Calculated properties

[HSE03] Cs4GaNbCl12 in #166: calculated bandgap = 1.55 eV
[SevenNet-0 (machine-learned potential)] RuCo2NiSi8 in #12, (010) plane strained biaxially by -1%: E(ε) − E(0) = 0.666 meV/atom, average of the two in-plane principal stresses (tension taken as positive) = -0.824 GPa
[GGA-PBE] AgCu2Sn in Pm: heat of formation = 0.04 eV/atom
[revTPSS] BaPb7Zn4S12 in #6: calculated bandgap = 1.41 eV
[r²SCAN] CuSbTe2 in R-3m: electronic DOS in a window of about ±0.2 eV centered on the Fermi energy = 0.317 states/eV per atom
[PBE+D3(BJ)] Bi2Se2Te, sheet, strained +1.5% along both in-plane axes: ionization energy = 5.96 eV
[GGA-PBEsol] MgCdZn4O6 in #156, uniaxial [1-100] strain of +1.5%: average strain perpendicular to the loading direction = -0.540 %
[LDA] WMo3S8 in #187: calculated lowest direct band-gap energy E_dir = 1.547 eV
[GGA-PBE] PtIn2 in #225: volume = 22.9 Å³ per atom; vs measured: volume = 21.48 Å³/atom (diffraction)
[GGA-PBEsol] TaWCo6 in P-6m2, spins ferromagnetic (remark: doubtful): heat of formation = -0.21 eV/atom
[PBE+U] NaSiVO5 in #15: lattice constant a = 6.654 Å, b = 8.584 Å, length of lattice vector c = 7.088 Å, cell angle beta (conventional cell) = 115.5 °
[GGA-PBEsol] Zr2Ti3N5 in #139, (001) plane strained biaxially by +0.75%: electronic DOS in a window of about ±0.2 eV centered on the Fermi energy = 0.421 states/eV per atom, E(ε) − E(0) = 2.353 meV/atom, average of the two in-plane principal stresses (tension taken as positive) = 4.736 GPa
[GGA-PBE] LuCu6Al6 in #71, (001) plane strained biaxially by +0.8%: lattice constant a = 5.117 Å, b = 8.643 Å, length of lattice vector c = 8.671 Å, theoretical density = 6.218 g/cm^3, mean NN distance = 2.602 Å, shortest Cu–X distance (X in the first shell) = 2.523 Å
[LDA] Ruddlesden-Popper Sr2HfO4 in I4/mmm, at 4 GPa: second-order elastic constant C33 = 301.7 GPa, second-order elastic constant C44 = 66.55 GPa
[MACE-MPA-0+D3(BJ) (machine-learned potential)] Sb2Se3 in Pnma, +0.75% uniaxial strain along [010]: volume = 27.4 Å³ per atom; vs measured: unstrained Sb2Se3 (Pnma): volume = 27.09 Å³/atom (diffraction)
[LDA] CsRbTiCl6 in #216: heat of formation = -2.12 eV/atom